Calculated properties

Q: What does PET-OMat-S+D3(BJ) (machine-learned potential) give for hexagonal KSrCO3F (P-6m2, no. 187)?
A: The volume is 16.3 Å³/atom.
In the lab, it shows a volume of 16.07 Å³/atom (293 K, diffraction).

Task: estimate the DFT (PBE) result for RuFe3Pb4 (R3).
Answer: net magnetic moment 0.93 μB/atom